## monoclinic LaTaO4 in P21/c, uniaxial [100] strain of +0.75%
PET-OMat-S (machine-learned potential) results
average volume per atom: 14.0 Å³/atom
experimental value: unstrained LaTaO4 (P21/c): volume 13.59 Å³/atom (diffraction)